{"formula": "RbCaCl3 (rubidium calcium chloride)", "sg": "R3c, no. 161", "case": "neutral antisite Rb on the Ca sublattice (Rb_Ca), 40-atom cell", "xc": "r²SCAN+D3(BJ)", "total spin moment per cell [μ_B]": 1, "highest spin magnetic moment among all atomic sites [μ_B]": 0.104}
{"formula": "RbIO3 (rubidium iodate)", "sg": "Pmn2_1, no. 31", "experiment": "RbIO3 (Pm-3m): volume 18.47 Å³/atom (diffraction)", "xc": "DFT (PBEsol)", "V/N [Å³/atom]": 18.0}
{"formula": "In2AlN2As", "sg": "Imm2, no. 44", "case": "(100) surface plane, 3.7 Å film", "xc": "hybrid DFT (HSE06)", "electron affinity (EA) [eV]": 3.19}
{"formula": "Sc4Mo4Cr15Co", "sg": "R3m, no. 160", "xc": "AM05", "average DOS within approximately ±0.4 eV of the Fermi level [states/eV per atom]": 0.976}
{"formula": "HfTi2Te4Se2", "sg": "C2/c", "xc": "MACE-MPA-0 (machine-learned potential)", "remark": "doubtful: it includes the strain energy of another functional's geometry", "alloy formation enthalpy from the P-31c parent compounds HfTi2Se6 and HfTi2Te6 [meV/atom]": -6.507}
{"formula": "PbZrO3", "sg": "Imma", "case": "Ga substituting for Pb, 1 in 8", "xc": "hybrid DFT (HSE06)", "remark": "doubtful: differences from other cells or methods may come from unequal k-meshes, smearings or other settings", "highest spin magnetic moment among all atomic sites [μ_B]": 0.174}
{"formula": "Pb3SnSe3Te", "sg": "Amm2, no. 38", "xc": "hybrid DFT (HSE06)", "calculated widest gap in the density of states around EF [eV]": 0.212, "calculated energy separation between the highest filled and lowest empty states [eV]": 0.212}
{"formula": "V2Pd3", "sg": "I4/mmm, no. 139", "case": "Pt substituting for Pd (Pt_Pd) (next to 4 Pd and 8 V), 1 in 15", "xc": "HSEsol", "average DOS within approximately ±0.4 eV of the Fermi level [states/eV per atom]": 0.664}
{"formula": "Sc5ZrIn4", "sg": "P4/mmm, no. 123", "case": "(110) surface plane, 4.6 Å film", "xc": "vdW-DF3-opt1", "vacuum work function [eV]": 3.83}
{"formula": "LiCaSb", "sg": "Pnma, no. 62", "case": "(001) surface plane, 16.4 Å film", "xc": "DFT (r2SCAN)", "calculated bandgap energy [eV]": 1.15}
{"formula": "HfNbTi2O8", "sg": "C222, no. 21", "case": "neutral O monovacancy (V_O) (next to 1 Hf and 2 Ti), 36-atom cell, from the pure elements", "xc": "hybrid DFT (HSE06)", "remark": "doubtful: it includes the strain energy of another functional's geometry", "ΔEf [eV]": 5.78}
{"formula": "Fe6GaGe", "sg": "Fm-3m, no. 225", "xc": "LAK", "calculated bandgap energy [eV]": 0.00}
{"formula": "Al2B2P3Sb", "sg": "R3m, no. 160", "case": "(11-20) surface plane, 7.3 Å film", "xc": "DFT (LDA)", "valence band maximum below the vacuum level [eV]": 5.11}
{"formula": "Hf4RhCu", "sg": "P4/mmm", "xc": "DFT (r2SCAN)", "average DOS within approximately ±0.4 eV of the Fermi level [states/eV per atom]": 0.646}
{"formula": "Sn2Ge3S2Se3", "sg": "Cm, no. 8", "case": "neutral Sn monovacancy (V_Sn) (next to 2 S and 4 Se), 50-atom cell, from the pure elements", "xc": "DFT (PBEsol)", "remark": "doubtful", "ΔEf [eV]": 0.46}
{"formula": "AlGa3P2As2", "sg": "I4/mmm, no. 139", "xc": "vdW-DF3-opt2", "V/N [Å³/atom]": 18.0}
{"formula": "η-AuSn4", "sg": "Ccce, no. 68", "case": "(010) surface plane, 5.9 Å film", "xc": "vdW-DF-C09", "remark": "doubtful", "average DOS within approximately ±0.2 eV of the Fermi level [states/eV per atom]": 0.539}
{"formula": "LaY2Sc2", "case": "film with its surfaces parallel to the (101) planes, about 12 Å thick (on the ordered crystal's own axes), with Zr for the outermost Sc", "xc": "DFT (PBEsol)", "average nearest-neighbor distance [angstrom]": 3.147, "thickness between the outermost atoms [angstrom]": 10.66, "distance from a substituted site to the nearest host atom in the film [angstrom]": 3.036}
{"formula": "RbMnVBr6", "sg": "P312, no. 149", "case": "neutral Br monovacancy (v_Br), 27-atom cell", "xc": "DFT (r2SCAN)", "average nearest-neighbor outward relaxation at the defect site [angstrom]": 0.410, "maximum host-atom displacement [angstrom]": 0.453}
{"formula": "AgZn2GaS4", "sg": "I-42m", "case": "(100) surface, 11.0 Å film", "xc": "hybrid DFT (HSE06)", "surface energy σ [J/m^2]": 0.69}
{"formula": "Nb2Se3Te", "sg": "P-6m2", "case": "Cl substituting for Te, 1 in 6", "xc": "DFT (r2SCAN)", "average DOS within approximately ±0.4 eV of the Fermi level [states/eV per atom]": 0.726}
{"formula": "Sb2Se3", "sg": "P21/c", "experiment": "Sb2Se3 (phase not stated): smallest direct gap 1.17 eV (polycrystal, stoichiometric)", "xc": "vdW-DF-C09", "calculated Eg^dir [eV]": 0.760}
{"formula": "YPt2Ni3", "sg": "P6/mmm, no. 191", "case": "Dy substituting for Y (Dy_Y), 1 in 6", "xc": "DFT (PBEsol)", "average DOS within approximately ±0.4 eV of the Fermi level [states/eV per atom]": 1.194, "spin polarization around the Fermi energy [%]": -20.69, "highest spin magnetic moment among all atomic sites [μ_B]": 4.808}
{"formula": "Zn8SSe7", "sg": "P3m1, no. 156", "case": "neutral Se monovacancy (V_Se) (site 1 of 7), 48-atom cell, from the pure elements", "xc": "r²SCAN+D3(BJ)-ATM", "ΔEf [eV]": 4.03}